First-principles data

* Co (Fm-3m): LDA elastic constant C44 183.5 GPa, largest spin moment on one atom 1.483 μB; vs lab value: C44 = 92 GPa (298 K); Co (cubic close-packed (fcc), nanocrystalline, Fm-3m): ordered moment = 1.8 μB (film, 21.6 nm, for Co, 300 K, SQUID magnetometry)
* barium lead hafnium oxide (BaPbHf$_2$O$_6$) (P4/mmm): SevenNet-l3i5 (machine-learned potential) elastic constant C44 73.06 GPa, Poisson's ratio (Hill average) 0.269, longitudinal speed of sound in a polycrystal 5.522 km/s, transverse speed of sound in a polycrystal 3.102 km/s, elastic Debye temperature 420.4 K
* Pd-Al-Sn compound PdAl$_2$Sn$_2$ (P$\bar{3}$m1): PET-OMat-S (machine-learned potential) elastic constant C44 13.51 GPa, Poisson's ratio (Hill average) 0.402, longitudinal speed of sound in a polycrystal 3.650 km/s, transverse speed of sound in a polycrystal 1.479 km/s, elastic Debye temperature 178.5 K
* titanium nickel silicide (TiNiSi$_4$) (R$\bar{3}$m): PET-OMat-S (machine-learned potential) elastic constant C44 88.76 GPa
* Be$_2$Zn$_3$Se$_2$Te$_3$ (R3m): PET-OMAD-S (machine-learned potential) elastic constant C44 25.45 GPa, Poisson's ratio (Hill average) 0.286, longitudinal speed of sound in a polycrystal 4.226 km/s, transverse speed of sound in a polycrystal 2.312 km/s, elastic Debye temperature 268.3 K
* Pd-Cd compound PdCd (P$\bar{6}$m2), at the lattice parameters of AgCd: CHGNet 0.3.0 (machine-learned potential) elastic constant C44 0.42 GPa, Poisson's ratio (Hill average) 0.469, longitudinal speed of sound in a polycrystal 2.439 km/s, transverse speed of sound in a polycrystal 0.591 km/s, elastic Debye temperature 74.46 K
* Ga$_2$TeSe (P$\bar{6}$m2): PET-OMat-S+D3(BJ) (machine-learned potential) elastic constant C44 9.50 GPa
* fcc Ag: GGA-PBE elastic constant C44 42.05 GPa, Poisson's ratio (Hill average) 0.362, longitudinal speed of sound in a polycrystal 3.575 km/s, transverse speed of sound in a polycrystal 1.665 km/s, elastic Debye temperature 213.6 K; vs lab value: C44 = 46.1 GPa (single crystal), Poisson's ratio = 0.37 (fcc, annealed), longitudinal speed of sound = 3.65 km/s (isotropic), transverse speed of sound = 1590 m/s (from measured elastic properties), Debye temperature = 215 K (representative value)